hybrid DFT (HSE06) run on CaAg2S4 (space group I41/a) finished: calculated smallest valence-to-conduction band gap at the same k-point = 0.340 eV
DFT (PBEsol) run on Zn3GeS4 (space group Pmm2) finished: cell volume per atom = 21 Å³/atom
DFT (PBEsol) run on KSnSb (space group P63mc) finished: calculated bandgap energy = 0.3 eV; vs measured: optical gap = 0.54 eV (from a Tauc plot for an indirect gap, at an unstated temperature, by diffuse reflectance)
vdW-DF-cx run on Ca₂BiTaO₆ (space group Fm3̄m) (remark: doubtful) finished: electron effective mass m* = 0.57 m_e
DFT (PBEsol) run on SrCd₂Au₂Al₂ (space group R3̄m) finished: lowest optical phonon frequency at Γ (imaginary shown as negative) = 48.84 1/cm
MS0 run on CoCuO₄ (space group I4₁md), at 4 GPa finished: electronic density of states near the Fermi level (within about 0.4 eV) = 0.466 states/eV per atom, spin polarisation in the vicinity of the Fermi level = -45.29 %
DFT (PBEsol) run on Ba₃Ga₂O₆ (space group I4/mmm), at 20 GPa finished: cell volume per atom = 13 Å³/atom
DFT-LDA run on MnFe (space group R3̄m) (remark: doubtful: it includes the strain energy of another functional's geometry) finished: E_form = -0.1 eV per atom